Calculated properties

WC+SOC run on MoWTa [P3m1] finished: average DOS within approximately ±0.2 eV of the Fermi level = 0.470 states/eV per atom, mean Fermi velocity ⟨vF⟩ = 6.998 10⁵ m/s
DFT-PBE run on EuTe [Fm-3m], -1% uniaxial strain along [111] (remark: doubtful) finished: average DOS within approximately ±0.2 eV of the Fermi level = 0.597 states/eV per atom, spin polarization near the Fermi level = 83.42 %
MACE-MPA-0 (machine-learned potential) run on MoWN₂ [P3̄m1] finished: incompressibility = 451 GPa
DFT-PBEsol run on SrTiO3 [P4/mbm], -1.6% biaxial strain in the (110) plane finished: mean atomic volume = 11.6 A^3/atom [experiment: unstrained SrTiO3 (Pm-3m): volume = 11.91 Å³/atom (diffraction)]